Simulation summary

Compound	Space group	Case	experimental value	Method	Remark	Result
HfSeBr2	R3m	-	-	MACE-MPA-0 (machine-learned potential)	doubtful: the cell is unstable against strain in DFT	elastic constant C11 16.13 GPa; elastic constant C12 69.25 GPa; elastic constant C13 17.81 GPa; elastic constant C33 15.34 GPa; elastic constant C44 11.99 GPa
C9H6FeO8	P-1	under 1.5 GPa	C9H6FeO8 (P-1) at ambient pressure: volume 11.81 Å³/atom (100 K, diffraction)	PET-MAD-S 1.6+D3(BJ) (machine-learned potential)	-	volume 10.3 Å³/atom
BaNbP2	R-3m	-	-	HSE06	-	energy of formation -0.88 eV/atom
Ca2ScIn9	I4/mmm	-	-	SevenNet-l3i5 (machine-learned potential)	-	elastic constant C44 12.37 GPa; Poisson's ratio (Hill average) 0.376; longitudinal speed of sound in a polycrystal 2.923 km/s; transverse speed of sound in a polycrystal 1.304 km/s; elastic Debye temperature 149.2 K